Computed values

r2SCAN+DMFT at 600 K with a fixed double counting run on L10 NiPt (space group P4/mmm), double counting: fixed, kelvin: 600 finished: magnetic-ion share of the DMFT DOS at the gap edge where that share is smaller (0 if gapless or if a wide band sets the gap) = 0.00 %
r2SCAN+U run on CaCu6O8 (space group Fm-3m, no. 225) finished: volumetric mass density = 4.71 g/cm^3, E_hull (compound itself excluded from the hull) = 100 meV atom⁻¹, DOS at EF = 0.21 per eV per atom
r2SCAN+U+rVV10 run on Ni3(AsO4)2 (space group Cmce) (remark: the magnetic order is undecided) finished: magnetic moment per atom = 0.2 μB per atom
r²SCAN run on YAB (YAl3(BO3)4) (space group R32) finished: average volume per atom = 9 Å³/atom [experiment: volume = 9.03 Å³/atom (diffraction)]
r²SCAN run on MnNi6Ge (space group P4/mmm, no. 123), (101) surface finished: work function = 4.4 eV
r²SCAN run on Rh8Zn5B4 (space group Cmmm, no. 65), (010) surface finished: work function = 4.0 eV
r²SCAN run on Hf2CoAs (space group P21/m) finished: average volume per atom = 17 Å³/atom
HSE06 run on AgCuIn2Te2Se2 (space group C2, no. 5) finished: theoretical minimum vertical gap between the valence and conduction bands = 0.78 eV